{"formula": "WTiO₄ (tungsten titanium oxide)", "sg": "Cmmm, orthorhombic", "case": "under uniaxial strain of +2.25% in the [001] direction", "xc": "DFT-PBE", "density of states at the Fermi level [states/eV per atom]": 0.676, "energy relative to the unstrained cell [meV/atom]": 4.389, "uniaxial stress, positive in tension [GPa]": 5.517}
{"formula": "Cs2Se3", "sg": "Cmc21", "xc": "DFT (LDA)", "mean electron effective mass [m_e]": 0.47}
{"formula": "MgCdZn₄O₆ (magnesium cadmium zinc oxide)", "sg": "Cm, monoclinic", "case": "under uniaxial strain of -2.4% in the [010] direction", "xc": "SevenNet-l3i5+D3(BJ) (machine-learned potential)", "volume [Å³/atom]": 13}
{"formula": "cubic Ag₂O", "measured": "a = 4.74 Å (C3 (cuprite type), diffraction), density = 7.143 g/cm³", "xc": "DFT-PBEsol", "lattice constant a [Å]": 4.708, "density [g/cm³]": 7.376, "mean distance to the nearest neighbour [Å]": 2.039}
{"formula": "Si2CGe", "sg": "I-42d", "case": "+2% biaxial strain in the (001) plane, other dimensions held", "xc": "PET-MAD-S 1.6+D3(BJ) (machine-learned potential)", "lowest optical phonon at the zone centre (negative if imaginary) [cm⁻¹]": 164.0}
{"formula": "MgO2", "sg": "R-3m", "measured": "MgO2 (Pa-3): density = 3.3 g/cm³", "xc": "DFT-PBE", "lattice constant a [Å]": 3.203, "lattice constant c [Å]": 10.45, "density [g/cm³]": 3.021, "mean distance to the nearest neighbour [Å]": 1.692, "shortest distance from O to its first shell of neighbours [Å]": 1.487, "longest distance from O to its first shell of neighbours [Å]": 1.487}
{"formula": "TaSbO₅", "sg": "P2/m, monoclinic", "case": "-1.2% isotropic strain within the (001) plane", "xc": "PET-MAD-S 1.6 (machine-learned potential)", "energy relative to the unstrained cell [meV/atom]": 5.642, "mean in-plane stress, positive in tension [GPa]": -6.126}
{"formula": "K₂HgO₂ (potassium mercury oxide)", "sg": "I4/mmm, tetragonal", "case": "ε = +1% along [110], all other strain components zero", "xc": "WC", "computed band gap [eV]": 2.2}
{"formula": "PbSiCSn", "sg": "Cm, monoclinic", "case": "at 1.5 GPa", "xc": "AM05", "density of states within about 0.4 eV of the Fermi level [states/eV per atom]": 0.319}
{"formula": "delta-WN", "case": "at 16 GPa", "measured": "WN (P-6m2) at ambient pressure: volume = 10.23 Å³/atom (diffraction)", "xc": "PET-MAD-S 1.6 (machine-learned potential)", "volume [Å³/atom]": 10}
{"formula": "TiSSe", "sg": "P-3m1, trigonal", "case": "under uniaxial strain of -2% in the [1-100] direction", "xc": "DFT (LDA)", "density of states within about 0.2 eV of the Fermi level [states/eV per atom]": 0.287}
{"formula": "Pt₃S₂Se₄", "sg": "P-3m1, trigonal", "case": "under uniaxial strain of -1.5% in the [11-20] direction", "xc": "PBE+D3(BJ)", "remark": "doubtful", "density of states within about 0.2 eV of the Fermi level [states/eV per atom]": 0.175}